{"formula": "(H3O)Cl3", "sg": "Cm", "xc": "rev-vdW-DF2", "V/N [Å³ per atom]": 16.4}
{"formula": "ordered YSb0.5As0.5", "sg": "R-3m", "xc": "r2SCAN+rVV10", "V/N [Å³ per atom]": 26.9}
{"formula": "ThS2", "sg": "P-62m", "xc": "DFT (r2SCAN)", "V/N [Å³ per atom]": 22.5, "expt.": "ThS2 (Pnma): volume = 22.25 Å³/atom (diffraction)"}
{"formula": "cesium bismuthide (Cs3Bi)", "sg": "P2_13", "xc": "DFT-PBE", "V/N [Å³ per atom]": 54.6}
{"formula": "PrAg4Zn", "sg": "F-43m", "xc": "DFT (r2SCAN)", "V/N [Å³ per atom]": 20.1}
{"formula": "TiNiAs", "sg": "Pnma", "xc": "r2SCAN+rVV10", "V/N [Å³ per atom]": 13.5}
{"formula": "MnPdF3", "sg": "P4/mmm", "xc": "r2SCAN+U", "V/N [Å³ per atom]": 13.6}
{"formula": "lithium antimonate (LiSbO3)", "sg": "R-3", "xc": "DFT (r2SCAN)", "V/N [Å³ per atom]": 11.3, "expt.": "LiSbO3 (Pnna): volume = 10.78 Å³/atom (diffraction)"}
{"formula": "LiTi2B6", "sg": "P6/mmm", "xc": "DFT-PBE", "V/N [Å³ per atom]": 8.5}
{"formula": "CrPtSb", "sg": "F-43m", "xc": "DFT (r2SCAN)", "V/N [Å³ per atom]": 19.9}
{"formula": "EuBeSiO4", "sg": "P6_3", "xc": "r2SCAN+rVV10", "V/N [Å³ per atom]": 11.8}
{"formula": "Na9Ba4O", "sg": "R3", "xc": "DFT-PBEsol", "V/N [Å³ per atom]": 41.8}